Task: estimate the PET-OMAD-S+D3(BJ) (machine-learned potential) result for hawleyite (CdS).
Answer: Voigt–Reuss–Hill shear modulus 15.34 GPa, E_Hill 42.66 GPa, c11 75.60 GPa, c12 59.41 GPa and c44 23.50 GPa
In experiments on CdS (P63mc), the shear modulus is 15 GPa and the Young's modulus is 45 GPa.

Q: What does revPBE give for MgRh6P4 (space group P-6m2)?
A: The density of states N(E) averaged over approximately EF ± 0.4 eV is 0.441 states/eV per atom.

Q: What does GFN1-xTB (tight binding) give for zinc-blende AlAs (space group F-43m) (remark: without LO-TO splitting)?
A: The highest-frequency Γ mode without LO–TO splitting is 338 cm^-1.
When it is measured, the highest zone-centre phonon is 363 cm⁻¹ (zinc blende, Raman).

Q: What does DFT (PBEsol) give for Ti2AgCu3 (space group P3m1)?
A: The cell volume per atom is 14 A^3/atom.

Task: estimate the r2SCAN meta-GGA result for BaAgNi2F7 (space group Imma).
Answer: magnetic moment per atom 0.0 Bohr magnetons per atom

Q: What does DFT-LDA give for simple cubic Sb?
A: The density of states N(E) averaged over approximately EF ± 0.2 eV is 0.510 states/eV per atom and the average Fermi velocity is 15.56 10⁵ m/s.

Q: What does DFT (PBE) give for Pd3Fe (space group Pm-3m) (same cell size and shape as Ni3Fe)?
A: The magnetic moment per atom is 1.0 Bohr magnetons per atom.
When unstrained Pd3Fe (phase not stated) is measured, the saturation moment per atom is 1.09 μB (atomically ordered, extrapolated to 0 K and infinite field, magnetic induction).

Q: What does GLLB-SC give for GaB2N2P (space group P3m1) (at 12 GPa)?
A: The calculated smallest direct gap is 1.215 eV.

Q: What does DFT (PBEsol) give for ScInAl2O6 (space group P-3m1) (ε_[11-20] = +1%, uniaxial)?
A: The average Poisson strain is -0.323 %.

Q: What does EAM (force field) give for CoNiCu (space group P3m1) (-3% uniaxial strain along [1-100])?
A: The strain energy is 6.415 meV/atom and the uniaxial normal stress (compression negative) is -6.026 GPa.

Task: estimate the HSE03 result for HfO2 (space group P42/nmc).
Answer: calculated band-gap energy 6.1 eV
As measured, HfO2 (phase not stated) has a band gap of 5.8 eV (approximate value).

Q: What does DFT (PBE) give for HfPbO4 (space group P-4m2)?
A: The lowest q = 0 optical phonon frequency ν_opt (minus sign if imaginary) is 68.48 cm^-1.

Task: estimate the MACE-MPA-0 (machine-learned potential) result for MoAg (space group Cmmm) (+2% biaxial strain in the (100) plane) (remark: without LO-TO splitting).
Answer: highest-frequency Γ mode without LO–TO splitting 164 cm^-1

Task: estimate the DFT (PBE) result for SnSiO4 (space group I-4) (remark: without LO-TO splitting).
Answer: highest-frequency Γ mode without LO–TO splitting 920 cm^-1

Task: estimate the HSE06@PBE result for rock-salt RbH (space group Fm-3m).
Answer: calculated smallest direct gap 3.820 eV
In the lab, RbH (Fm-3m) shows a band gap of 4.91 eV (powder, optical transmission).

Task: estimate the PET-OMAD-S (machine-learned potential) result for Cd2HgS3 (space group P3m1) (+2% biaxial strain in the (0001) plane, other dimensions held) (remark: without LO-TO splitting).
Answer: highest-frequency Γ mode without LO–TO splitting 274 cm^-1

Q: What does DFT (PBEsol) give for Au9Ag2PdIn3 (space group P3m1)?
A: The density of states N(E) averaged over approximately EF ± 0.4 eV is 0.343 states/eV per atom.

Task: estimate the DFT (PBE) result for tetragonal BaTiO3 (under biaxial strain of -1.2% in the (001) plane).
Answer: ε⊥ (normal to the (001) plane) 2.568 %

Task: estimate the DFT (PBE) result for TaNbVN3 (space group P3m1) (+3% uniaxial strain along [0001], other dimensions held) (remark: doubtful).
Answer: density of states N(E) averaged over approximately EF ± 0.2 eV 0.096 states/eV per atom

Task: estimate the TPSS result for cubic CaTiO3 (Cmmm symmetry prior to relaxation) (remark: doubtful: it includes the strain energy of another functional's geometry).
Answer: structural energy difference relative to the Cmcm form 51.52 meV/atom

Q: What does mBJ+SOC give for ordered Sn0.25Si0.75C (space group P-43m) (under biaxial strain of +0.5% in the (111) plane)?
A: The calculated band-gap energy is 2.4 eV.

Q: What does BLYP give for ordered Ta0.5Nb0.5TiAl6 (space group Pmmm)?
A: The density of states N(E) averaged over approximately EF ± 0.4 eV is 0.315 states/eV per atom.

Task: estimate the PBE+D3(BJ) result for ordered BiSbSe0.5Te2.5 (space group R3m).
Answer: a 4.285 Å, cell length c 59.59 Å, crystallographic density Dx 7.249 g/cc, mean nearest-neighbour distance 3.040 Å, minimum first-shell coordination distance d_min of Se 3.016 Å and maximum distance from Se to its first-shell neighbors 3.075 Å

Task: estimate the DFT (PBE) result for a two-dimensional structure of TlI (+0.5% in-plane biaxial strain) (remark: without LO-TO splitting).
Answer: highest-frequency Γ mode without LO–TO splitting 83 cm^-1

Task: estimate the WC result for ordered Ta0.5Nb1.5CN (space group Pmm2) (under biaxial strain of +0.5% in the (001) plane).
Answer: density of states N(E) averaged over approximately EF ± 0.2 eV 0.560 states/eV per atom

Task: estimate the DFT (PBE) result for Ta3VSe8 (space group P3m1).
Answer: calculated band-gap energy 0.0 eV

Q: What does DFT (PBE) give for Ni (space group Fm-3m)?
A: The density of states N(E) averaged over approximately EF ± 0.2 eV is 1.700 states/eV per atom, the average Fermi velocity is 2.770 10⁵ m/s, the spin polarization ratio near the Fermi energy is -79.83 %, the Voigt–Reuss–Hill shear modulus is 93.21 GPa, the E_Hill is 241.2 GPa and the c11 is 273.1 GPa.
In experiments on it, the shear modulus is 80 GPa, the Young's modulus is 199.5 GPa (soft) and the C11 is 248.1 GPa (single crystal, 300 K).

Task: estimate the HSE06@PBE result for In3GaS4 (space group Cm).
Answer: calculated smallest direct gap 1.560 eV

Task: estimate the revTPSS result for ordered Si2.5Sn0.5C2 (space group R3m) (at a pressure of 20 GPa).
Answer: density of states N(E) averaged over approximately EF ± 0.2 eV 0.261 states/eV per atom

Q: What does PET-OMat-S (machine-learned potential) give for CoCu3 (space group P6_3/mmc)?
A: The Voigt–Reuss–Hill shear modulus is 53.90 GPa, the E_Hill is 144.7 GPa, the c11 is 230.1 GPa, the c12 is 138.0 GPa, the c13 is 94.32 GPa and the c33 is 266.4 GPa.

Task: estimate the rev-vdW-DF2 result for SnSb2Te4 (space group R-3m).
Answer: cell volume per atom 33 A^3/atom
As measured, it has a volume of 31.94 Å³/atom (diffraction).

Task: estimate the DFT (PBE) result for YScInN3 (space group I4mm) (remark: doubtful).
Answer: mean high-frequency relative permittivity 10.55